Calculated properties

When K4ZnSb2 (space group R-3m) (+1% biaxial strain in the (10-10) plane) is calculated with vdW-DF-cx, the volume is 42.6 Å³ per atom. We ran vdW-DF-cx on hexagonal C₂Mo₃N₃Ta₂ (space group P6̄m2) and found that its volume is 10.5 Å³ per atom. We ran PET-OMAD-S (machine-learned potential) on rhombohedral AlAsSZn (space group R3m) and found that its shear modulus (Hill average) is 34.70 GPa, its Young's modulus (Hill average) is 89.34 GPa, its elastic constant C11 is 123.1 GPa, its elastic constant C12 is 46.33 GPa, its elastic constant C13 is 39.22 GPa and its elastic constant C33 is 134.0 GPa. We ran MACE-MPA-0 (machine-learned potential) on tetragonal AgAsIn₂S₂ (space group I4̄m2) and found that its lowest optical phonon at the zone centre (negative if imaginary) is 44.78 cm⁻¹. When ZnCd5S4Te2 (space group P1) is calculated with r2SCAN, the mean electron effective mass is 0.13 electron masses. We ran PET-MAD-S 1.6 (machine-learned potential) on trigonal NbV₅ (space group P3̄m1) and found that its elastic constant C44 is 32.32 GPa, its Poisson's ratio (Hill average) is 0.411, its longitudinal speed of sound in a polycrystal is 4.997 km/s, its transverse speed of sound in a polycrystal is 1.938 km/s and its elastic Debye temperature is 269.3 K. When cubic NiSb₂ (space group Fm3̄m) is calculated with r2SCAN, the volume is 21.5 Å³ per atom. Experimentally, NiSb2 (Pnnm) has a volume of 20.95 Å³/atom (diffraction). When tetragonal ordered Zr₀.₅Ti₀.₅PtSi (space group P4̄m2) (-2.4% biaxial strain in the (100) plane) is calculated with r²SCAN+D3(BJ) (remark: without LO-TO splitting), the highest zone-center phonon frequency is 390 cm⁻¹.